Formula & Symmetry & experiment & Functional & Atomic volume [Å^3/atom] \\
\hline
La4FeSb2S10 & Pbcm & volume 22.43 Å³/atom (293 K, diffraction) & HSE06+D3 & 21.4 \\
Li2WO4 & R-3 & volume 13.61 Å³/atom (diffraction) & DFT (PBE) & 14.1 \\